| Compound | Space group | Method | Volume [Å^3/atom] | experimental value |
|---|---|---|---|---|
| rock-salt YAs | Fm-3m | r²SCAN+rVV10 | 24.4 | volume = 24.21 Å³/atom (diffraction) |
| GeS | Pbcn | r²SCAN+rVV10 | 22.3 | GeS (Pnma): volume = 20.48 Å³/atom (diffraction) |
| RbKSn2O3 | R-3m | r²SCAN+rVV10 | 21.8 | - |
| tetradymite-type Bi2SeTe2 | R-3m | rev-vdW-DF2 | 32.9 | - |
| AgZn6Al17O32 | P-42m | r2SCAN | 9.5 | - |
| LiLu15O40Ti7W | P1 | r²SCANh | 13.9 | - |
| Ta4PtZn2 | I4/mmm | r2SCAN | 16.5 | - |
| BaIrO4 | P-1 | r2SCAN | 16.4 | - |
| ScVGa4 | I-4m2 | r2SCAN | 16.1 | - |
| OSeZr | P4/nmm | r²SCAN+rVV10 | 17.0 | - |
| Be6Al2O9 | P-31m | r2SCAN | 7.5 | - |
| Cu4NdSr | C2/m | r2SCAN | 20.7 | - |